Fe₃Ni₅ (P2/m) was studied in EAM (force field), where its atomic volume equals 11 Å³ per atom.
Na₂GeN₂ (I4/mmm) (+1.5% (100) biaxial strain, out-of-plane dimension fixed) was studied in HSEsol, where its calculated lowest direct band-gap energy E_dir equals 1.540 eV, its energy relative to the unstrained structure equals 2.881 meV atom⁻¹ and its direction-averaged in-plane stress σip (positive for tension) equals 1.864 GPa.
Within DFT-PBEsol, Mg₃TiRh₄ (P4/mmm) is found to have a softest optical mode frequency at q = 0 (negative if unstable) of 121.2 cm-1.
Within DFT-PBEsol, HgGaAlTe₂Se₂ (C2) (remark: doubtful) is found to have an average ε∞ of 9.540 and an orientationally averaged refractive index in the long-wavelength limit of 3.089.
Within rVV10, tetragonal antiperovskite Li₂HOCl is found to have a softest optical mode frequency at q = 0 (negative if unstable) of 185.5 cm-1.
Within r²SCAN+D3(BJ), Mo3S4SeTe (Cm) (at 2 GPa) is found to have a softest optical mode frequency at q = 0 (negative if unstable) of 99.60 cm-1.
NbRu₅Al₄ (P4/mmm) was studied in DFT-r2SCAN, where its heat of formation equals -0.7 eV/atom.
ZrGeC₂ (P3m1) (at the lattice parameters of ZrSiC₂) was studied in DFT (LDA), where its calculated lowest direct band-gap energy E_dir equals 1.046 eV.
Experimentally, unstrained HgMoO4 (C2/c) has a volume of 13.58 Å³/atom (diffraction). Within MACE-MPA-0 (machine-learned potential), HgMoO4 (C2/c) (+1.2% biaxial strain in the (100) plane) is found to have an atomic volume of 15 Å³ per atom.
Within r²SCAN+SOC, InZnAs₂ (P2/m) (at the lattice parameters of InAuAs₂) is found to have a density of electronic states g(E) within roughly 0.2 eV on either side of the Fermi level of 0.429 states/eV per atom and an average Fermi velocity of 7.220 10⁵ m/s.
RbNaZrF6 (P312) was studied in DFT-PBEsol, where its second-order elastic constant C33 equals 21.87 GPa, its second-order elastic constant C44 equals 10.63 GPa, its ν (Hill average) equals 0.304, its vL (polycrystal) equals 3.274 km s⁻¹, its transverse wave speed cT in a polycrystalline solid equals 1.737 km s⁻¹ and its Debye temperature ΘD from the average sound velocity equals 216.0 K.
Within DFT-HSE06, Bi₃SbGe₂O₁₀ (P1) is found to have a calculated bandgap energy of 3.6 eV.